Simulation summary

formula; space group; system; functional; remark; result; experiment
Cs2TcBr4I2; I4/mmm; -; MS-PBEl; -; average DOS within approximately ±0.2 eV of the Fermi level 1.497 states/eV per atom; -
hexagonal RbK2Bi; #187; substitutional sodium on the potassium site (next to 3 Bi and 6 K), 1 in every 12 substituted; AM05; -; substitutional energy 0.08 eV; -
cubic Mo4GaSe8; #216; substitutional zinc on the gallium site, 1 in every 4 substituted; SevenNet-l3i5 (machine-learned potential); -; substitutional energy 0.24 eV; -
AlN; R3m; C substituting for N (site 2 of 5), 1 in 35; HSE06; -; substitutional energy 5.06 eV; -
orthorhombic MgSn2O3; #59; -; HSE06+D3; -; theoretical direct band gap 2.101 eV; -
monoclinic CrRh2Te4; #12; -; LDA; -; net magnetization 0.39 Bohr magnetons per atom; -
hexagonal CaCuSb; #194; substitutional strontium on the calcium site, 1 in every 8 substituted; HISS; -; average DOS within approximately ±0.4 eV of the Fermi level 0.032 states/eV per atom; -
CsMnBr3; P63/mmc; -; HISS; not the ground state; "elastic constant C44 0.38 GPa; maximum spin magnetic moment on a single atom 4.690 μ_B; Hill-averaged Poisson ratio 0.370"; C44 = 2.9 GPa (single crystal, 298 K, ultrasonic phase comparison), ordered moment = 3.3 μB (for Mn, neutron diffraction)
tetragonal BaPt4Si4; #87; substitutional lanthanum on the barium site, 1 in every 4 substituted; r²SCAN; -; "unit-cell parameter a 8.445 angstrom; unit-cell edge length c 4.630 angstrom; ⟨dNN⟩ (dopant site, 24-fold coordination) 3.711 angstrom; atomic volume change ΔΩ/Ω0 -0.860 %"; -
MnFe2PdNi2; -; slab model of the (110) surface, ~7 Å thick, indexed on the ordered crystal's axes; HSEsol; -; "average DOS within approximately ±0.2 eV of the Fermi level 0.303 states/eV per atom; electron spin polarization in an energy window around EF -35.38 %; maximum spin magnetic moment on a single atom 4.260 μ_B"; -
rhombohedral Hf2RuAl3; #166; neutral aluminum vacancy, 24-atom supercell, referenced to the pure elements; r²SCAN; -; defect formation energy 2.97 eV; -
CoPt; P4/nmm; (001) surface, 14.4 Å film; r²SCAN; -; "average distance from each atom to its closest neighbor 2.508 angstrom; distance between the top and bottom atomic planes of the slab 12.00 angstrom; shortest interatomic distance 2.404 angstrom"; -